1. lanthanum rhodium iridium silicide (La2Rh3IrSi4) (P-4m2): r2SCAN interband ε2 (0.5 eV) 47, interband ε2 (0.75 eV) 53, interband ε2 (1 eV) 39, interband ε2 (1.25 eV) 24, interband ε2 (1.5 eV) 18, interband ε2 (2 eV) 14
2. Hf2Zr2Ti3 intermetallic (C2/m): r2SCAN unscreened plasma energy of free electrons 3.03 eV, least unscreened plasma energy over polarisations 2.43 eV, lowest plasmon 16.61 eV, plasmonic quality −ε1/ε2 at 633 nm 0.19, sunlight absorbed by an opaque piece 38 %, daylight through a 10 nm film 20 %
3. Sc9HfZr2 intermetallic (P4/mmm): r2SCAN volume 24.1 Å³ per atom
4. platinum indium fluoride (PtInF7) (P21/c): r2SCAN mean electron mass 1.10 electron masses
5. Sr2Ag6Ga3 intermetallic (R-3c): r2SCAN electrons per atom (filled shells, Ag 4d) 9.8, band centre from the Fermi level (filled shells, Ag 4d) -5.22 eV, electrons per atom (filled shells, Ga 4s) 1.3, band centre from the Fermi level (filled shells, Ga 4s) -6.67 eV, electrons per atom (filled shells, Ga 4p) 2.8, band centre from the Fermi level (filled shells, Ga 4p) -2.96 eV
6. La2MgCu4Ga3 intermetallic (P-4m2): r2SCAN permittivity at 633 nm (ε1) -5.3, permittivity at 633 nm (ε2) 12
7. spinel CdGa2O4 (Fd-3m): r2SCAN energy of formation -1.86 eV per atom [measured: formation enthalpy = -1356 kJ/mol (298 K, Kubaschewski's thermochemical tables)]
8. WTeS (F-43m): r2SCAN site moments (W) 0.19 μB